Q: What does HSE06 give for wurtzite CdS (-1.5% [1-100] uniaxial strain) (remark: without LO-TO splitting)?
A: The highest optical phonon frequency at Γ is 297 cm^-1.
Measurements on CdS (F-43m) find a highest zone-centre phonon of 246 cm⁻¹ (film, 4.1 nm, 100 K, in situ resonant Raman).